First-principles data

MgO3V in Pnma, orthorhombic
functional: r2SCAN+U
E_f: -2.67 eV atom⁻¹

tetragonal IrTi
functional: r²SCAN
E_f: -0.93 eV atom⁻¹

Ce5Ga2Ge in I4/mcm, tetragonal
functional: r²SCAN
E_f: -0.58 eV atom⁻¹

dihafnium nitride in Pnnm, orthorhombic
functional: r²SCAN
E_f: -1.35 eV atom⁻¹

IrSbTe in P2_13, cubic
functional: HSE06+D3
E_f: -0.67 eV atom⁻¹

In2O6Zn3 in P1, triclinic
functional: HSE06
E_f: -1.55 eV atom⁻¹

BaCu3Ni2 in Cmcm, orthorhombic
functional: r²SCAN
E_f: 0.01 eV atom⁻¹

AlSi2Th in P-3m1, trigonal
functional: r²SCAN
E_f: -0.47 eV atom⁻¹

Nb2SSe2 in P2_1/m, monoclinic
functional: r²SCAN
E_f: -1.09 eV atom⁻¹

GeLi4Mg in P6/mmm, hexagonal
functional: r²SCAN
E_f: -0.27 eV atom⁻¹

Ge2Sc7Te2 in Imm2, orthorhombic
functional: r²SCAN
E_f: -0.91 eV atom⁻¹

NbPV in Pnma, orthorhombic
functional: r²SCAN
E_f: -0.99 eV atom⁻¹

Li3Ni5O10 in P1, triclinic
functional: r2SCAN+U
E_f: -1.26 eV atom⁻¹

LiO5Sc4 in I4/m, tetragonal
functional: r²SCAN
E_f: -3.18 eV atom⁻¹

N4YZr4 in I4/m, tetragonal
functional: r²SCAN
E_f: -1.74 eV atom⁻¹

Ga2MgN4Sn in Pc, monoclinic
functional: r²SCAN
E_f: -0.56 eV atom⁻¹

gray arsenic in R-3m, rhombohedral
functional: r2SCAN+rVV10
E_f: 0.00 eV atom⁻¹
measured: As (yellow): formation enthalpy = 14.6 kJ/mol (relative to gray arsenic)

GaMnNi3 in Immm, orthorhombic
functional: r²SCAN
E_f: -0.32 eV atom⁻¹

silicon monoselenide in Cmc2_1, orthorhombic
functional: r2SCAN+rVV10
E_f: -0.33 eV atom⁻¹

Al2BeN4Si in Pc, monoclinic
functional: r²SCAN
E_f: -1.50 eV atom⁻¹

1T-zirconium ditelluride in P-3m1, trigonal
functional: r2SCAN+rVV10
E_f: -1.05 eV atom⁻¹
measured: formation enthalpy = -294.1 kJ/mol (powder, 298.15 K, fluorine combustion calorimetry)

Fe2I6Li in C2/c, monoclinic
functional: r²SCAN
E_f: -0.59 eV atom⁻¹

CuH2Pd3 in Cmmm, orthorhombic
functional: r²SCAN
E_f: -0.06 eV atom⁻¹

C3Ti2V2 in R-3m, rhombohedral
functional: PBEsol
E_f: -0.74 eV atom⁻¹

Nd2(CN2)3 in C2/m
functional: r²SCAN
E_f: -0.89 eV atom⁻¹

Fe7Ir in Im-3m, cubic
functional: r²SCAN
E_f: -0.10 eV atom⁻¹

AlKTe2 in I4/mcm, tetragonal
functional: r²SCAN
E_f: -0.96 eV atom⁻¹

AuInSe2 in I-42m, tetragonal
functional: r²SCAN
E_f: -0.47 eV atom⁻¹

NaSrAs3O9·3H2O in P-1, triclinic
functional: r2SCAN0
E_f: -1.50 eV atom⁻¹

IrTiZn in P-3m1, trigonal
functional: r²SCAN
E_f: -0.71 eV atom⁻¹

Ag6CdF12 in R-3
functional: r²SCAN
E_f: -1.45 eV atom⁻¹

IrO4Pt in Cmmm, orthorhombic
functional: r²SCAN
E_f: -0.76 eV atom⁻¹